Computed values

Cr3Si-type Nb<sub>3</sub>Si, +0.5% axial strain in the [110] direction
functional: PET-MAD-S 1.6 (machine-learned potential)
volume: 16.7 Å³/atom
observed: unstrained Nb3Si (Pm-3m): volume = 18.79 Å³/atom (diffraction)

Ga<sub>2</sub>NAs (P3m1, no. 156), (11-20) biaxial strain, ε = +1.5%
functional: r2SCAN
volume: 16.9 Å³/atom

Heusler ScPd<sub>2</sub>Sn, +2% axial strain in the [001] direction
functional: r2SCAN
volume: 17.5 Å³/atom
observed: unstrained ScPd2Sn (Fm-3m): volume = 17.19 Å³/atom (diffraction)

FeSbAs (Pmn21)
functional: r2SCAN
volume: 17.4 Å³/atom

Pb<sub>3</sub>Zn<sub>2</sub>Te<sub>5</sub> (I-4m2, no. 119)
functional: r2SCAN
volume: 38.8 Å³/atom

Zr<sub>2</sub>AgAl (I4/mmm, no. 139)
functional: r2SCAN
volume: 19.6 Å³/atom

SnHgZn<sub>3</sub>S<sub>3</sub>Te<sub>2</sub> (Cm, no. 8)
functional: r2SCAN
volume: 25.9 Å³/atom

In4LaY (F-43m)
functional: r2SCAN+SOC
volume: 26.2 Å³/atom

KAuC2 (P42/mmc), +2.4% biaxial strain in the (001) plane
functional: PBEsol
volume: 25.1 Å³/atom

Fr2TlScCl6 (Fm-3m)
functional: PBE0-1/3
volume: 34.8 Å³/atom

SrN<sub>2</sub> (C2/c, no. 15)
functional: r2SCAN+SOC
volume: 15.2 Å³/atom

Hg<sub>4</sub>MgS<sub>5</sub> (R-3m, no. 166)
functional: MACE-MPA-0 (machine-learned potential)
volume: 21.1 Å³/atom

SrZn2SiAs (I4mm)
functional: PET-OMAD-S (machine-learned potential)
volume: 19.9 Å³/atom

B19 MoPt, -0.5% axial strain in the [001] direction
functional: HSE06
volume: 14.9 Å³/atom

C6N6O3 (P63/m), at 2 GPa
functional: r2SCAN+D3(BJ)
volume: 11.6 Å³/atom

FrK<sub>2</sub>F<sub>3</sub> (P-3m1, no. 164), +1.2% axial strain in the [0001] direction
functional: PET-MAD-S 1.6 (machine-learned potential)
volume: 22.5 Å³/atom

delafossite AgAlO<sub>2</sub> (R-3m, no. 166), (0001) biaxial strain, ε = +0.8%
functional: r2SCAN
volume: 11.2 Å³/atom
observed: unstrained AgAlO2 (P63/mmc): volume = 11.09 Å³/atom (diffraction)

Si<sub>3</sub>C (P3m1, no. 156), external pressure of 3 GPa
functional: HSE06
volume: 14.4 Å³/atom

InLaAg<sub>2</sub> (Fm-3m, no. 225)
functional: HSE06
volume: 23.6 Å³/atom
observed: volume = 22.90 Å³/atom (diffraction)

2H-CuAlO2 (P63/mmc), -4.5% uniaxial strain along [1-100]
functional: PET-OMAD-S (machine-learned potential)
volume: 9.6 Å³/atom
observed: unstrained CuAlO2 (P63/mmc): volume = 9.99 Å³/atom (diffraction)

MgAg2SnSe4 (P-42m), +3% uniaxial strain along [001]
functional: HSE06
volume: 27.8 Å³/atom

Ti<sub>4</sub>Ru (R-3m, no. 166)
functional: PET-OMat-S (machine-learned potential)
volume: 16.1 Å³/atom

PbSnS<sub>2</sub> (P4/mmm, no. 123)
functional: HSE06
volume: 25.6 Å³/atom

CsPO<sub>3</sub> (Immm, no. 71)
functional: PBEsol+D3(BJ)
volume: 20.0 Å³/atom

MgCd<sub>2</sub>Zn<sub>2</sub>O<sub>5</sub> (R3m, no. 160)
functional: r2SCAN
volume: 13.5 Å³/atom

InGaAl₃P₅ (R3m, No. 160)
functional: r2SCAN+rVV10
volume: 21.3 Å³/atom

ZrZn3 (P63/mmc)
functional: r2SCAN
volume: 16.0 Å³/atom

AlInSbBi (Pmm2, no. 25)
functional: PET-OMAD-S+D3(BJ) (machine-learned potential)
volume: 32.0 Å³/atom

PbCdSn<sub>2</sub>Te<sub>4</sub> (P2/m, no. 10)
functional: BEEF-vdW
volume: 33.6 Å³/atom

Mn<sub>2</sub>As (P4/nmm, no. 129)
functional: SevenNet-l3i5 (machine-learned potential)
volume: 13.8 Å³/atom
observed: volume = 14.86 Å³/atom (diffraction)

ScAgTe<sub>2</sub> (P3m1, no. 156)
functional: r2SCAN
volume: 29.3 Å³/atom

CeRuAsO (P4/nmm)
functional: PBEsol
volume: 16.3 Å³/atom